r2SCAN predicts that BaZn2GaSn (space group Fmm2) has a lattice constant c of 11.21 Å, a density of 6.380 g/cm3, an average nearest-neighbour interatomic distance of 2.829 Å and an average bond length from Ga to its 5 closest atoms of 2.660 Å.
r2SCAN predicts that Cd2HgZn3S6 (space group P3m1) ((10-10) biaxial strain, ε = +1%) has a lattice constant c of 19.95 Å, a density of 4.969 g/cm3, an average nearest-neighbour interatomic distance of 2.405 Å, a shortest bond length from Zn to its first coordination sphere of 2.327 Å, a maximum distance from Zn to its first-shell neighbors of 2.409 Å and an out-of-plane strain normal to (10-10) of -1.013 %.
PBEsol predicts that VTl2F4 (space group I4/mmm) (remark: doubtful) has a lattice constant c of 14.48 Å.
PBEsol gives RbLiO (space group P4/nmm) (remark: doubtful) a lattice constant c of 8.146 Å.
r2SCAN gives rhombohedral Al4C3 (space group R-3m) (+1.5% biaxial strain in the (11-20) plane) a lattice constant c of 25.30 Å, a density of 2.921 g/cm3, an average nearest-neighbour interatomic distance of 1.976 Å, a shortest bond length from C to its first coordination sphere of 1.936 Å, a maximum distance from C to its first-shell neighbors of 2.211 Å and an out-of-plane strain normal to (11-20) of -0.700 %. In the lab, unstrained Al4C3 (D71, R-3m) shows a = 3.33, c = 24.94 Å and a density of 2.95 g/cm³.
r2SCAN gives MgIr2Ga (space group P4/mmm) ((100) biaxial strain, ε = +1.5%) a lattice constant c of 3.105 Å, a density of 13.88 g/cm3, an average nearest-neighbour interatomic distance of 2.627 Å, a shortest bond length from Mg to its first coordination sphere of 2.627 Å, a maximum distance from Mg to its first-shell neighbors of 2.672 Å and an out-of-plane strain normal to (100) of -1.110 %.
r2SCAN predicts that BaPb3O4 (space group I4mm) (remark: doubtful: two programs disagree under PBEsol) has a lattice constant c of 9.982 Å.
r2SCAN predicts that ZnSnF6 (space group R-3) has a lattice constant c of 13.94 Å, a density of 4.659 g/cm3, an average nearest-neighbour interatomic distance of 1.980 Å, a shortest bond length from Zn to its first coordination sphere of 2.019 Å and a maximum distance from Zn to its first-shell neighbors of 2.019 Å. In experiments on it, a = 5.216, c = 13.801 Å (powder).
r2SCAN gives ordered AlP0.5Sb0.5 (space group R3m) ((10-10) biaxial strain, ε = -1.5%) a lattice constant c of 19.97 Å, a density of 3.538 g/cm3, an average nearest-neighbour interatomic distance of 2.432 Å, a shortest bond length from P to its first coordination sphere of 2.351 Å, a maximum distance from P to its first-shell neighbors of 2.473 Å and an out-of-plane strain normal to (10-10) of 0.983 %.
r2SCAN gives cadmium cyanamide (space group R-3m) (-0.75% uniaxial strain parallel to [11-20]) a lattice constant c of 14.57 Å, a density of 4.805 g/cm3, an average nearest-neighbour interatomic distance of 1.512 Å, a shortest bond length from C to its first coordination sphere of 1.228 Å, a maximum distance from C to its first-shell neighbors of 1.228 Å and an average transverse strain of 0.214 %. Experiment gives unstrained CdCN2 (R-3m) a = 3.532, c = 14.555 Å (diffraction).
HSE06 gives Ba2LaRuO6 (space group R-3) (-2% uniaxial strain parallel to [11-20]) (remark: not the ground state) a lattice constant c of 14.83 Å, a density of 6.553 g/cm3, an average nearest-neighbour interatomic distance of 2.150 Å, a shortest bond length from Ba to its first coordination sphere of 2.762 Å, a maximum distance from Ba to its first-shell neighbors of 3.215 Å and an average transverse strain of 0.854 %.
r2SCAN gives chalcopyrite copper aluminum diselenide ((100) biaxial strain, ε = +2%) a lattice constant c of 11.27 Å, a density of 4.700 g/cm3, an average nearest-neighbour interatomic distance of 2.421 Å, a shortest bond length from Cu to its first coordination sphere of 2.434 Å, a maximum distance from Cu to its first-shell neighbors of 2.435 Å and an out-of-plane strain normal to (100) of -2.392 %. In experiments on unstrained CuAlSe2 (chalcopyrite, I-42d), a = 5.617, c = 10.92 Å (298 K) and the density is 4.7 g/cm³.
r2SCAN gives Co2PtNi (space group I4/mmm) ((100) biaxial strain, ε = -1%) a lattice constant c of 7.389 Å, a density of 12.89 g/cm3, an average nearest-neighbour interatomic distance of 2.546 Å, a shortest bond length from Ni to its first coordination sphere of 2.546 Å, a maximum distance from Ni to its first-shell neighbors of 2.599 Å and an out-of-plane strain normal to (100) of 1.446 %.
r2SCAN gives TaWGeSi3 (space group P4mm) ((100) biaxial strain, ε = -1.6%) a lattice constant c of 7.936 Å, a density of 10.27 g/cm3, an average nearest-neighbour interatomic distance of 2.610 Å, a shortest bond length from Ta to its first coordination sphere of 2.632 Å, a maximum distance from Ta to its first-shell neighbors of 2.685 Å and an out-of-plane strain normal to (100) of 1.201 %.
r2SCAN+D3(BJ) gives 2H-tantalum disulfide (space group P6_3/mmc) (+3% uniaxial strain parallel to [11-20]) a lattice constant c of 12.07 Å, a density of 6.933 g/cm3, an average nearest-neighbour interatomic distance of 2.454 Å, a shortest bond length from S to its first coordination sphere of 2.454 Å, a maximum distance from S to its first-shell neighbors of 2.485 Å and an average transverse strain of -0.672 %. Measurements on unstrained TaS2 (2s, P63/mmc) find a = 3.315, c = 12.1 Å. Measurements on unstrained TaS2 (hexagonal, P63/mmc) find a density of 6.86 g/cm³.
r2SCAN gives MgZn2SSe2 (space group I-4m2) ((100) biaxial strain, ε = +3%) a lattice constant c of 17.57 Å, a density of 4.049 g/cm3, an average nearest-neighbour interatomic distance of 2.452 Å, a shortest bond length from Se to its first coordination sphere of 2.468 Å, a maximum distance from Se to its first-shell neighbors of 2.590 Å and an out-of-plane strain normal to (100) of -2.026 %.